Calculated properties

InGa3Al2N6 in P3m1 was studied in PET-OMAD-S (machine-learned potential), where its elastic constant C44 equals 75.67 GPa. Within r²SCAN+rVV10, orthorhombic SiSe2 (biaxial ε_∥ = +0.75%, (001) plane) is found to have a volume of 28.3 Å³ per atom. In the lab, unstrained SiSe2 (Ibam) shows a volume of 28.25 Å³/atom (diffraction). TiGe in P63/mmc, #194 (wurtzite input cell) was studied in r²SCAN, where its volume equals 21.4 Å³ per atom. Within r²SCAN, Ca3LaSi8 in P-4m2, #115 is found to have a density of states within about 0.4 eV of the Fermi level of 0.280 states/eV per atom. An isolated sheet of SnGeS2Se2 was studied in GGA-PBE (remark: doubtful), where its electron affinity equals 5.76 eV. Within EAM (force field), B2 FeCo is found to have a volume of 11.4 Å³ per atom. Experimentally, it has a volume of 11.66 Å³/atom (diffraction). Within GGA-PBEsol, GdTiGe in I4/mmm (-1% biaxial strain in the (001) plane) is found to have a strain normal to the (001) plane of 0.649 %. ZrTi2N3 in I4/mmm, #139 was studied in PW91, where its density of states within about 0.2 eV of the Fermi level equals 0.386 states/eV per atom.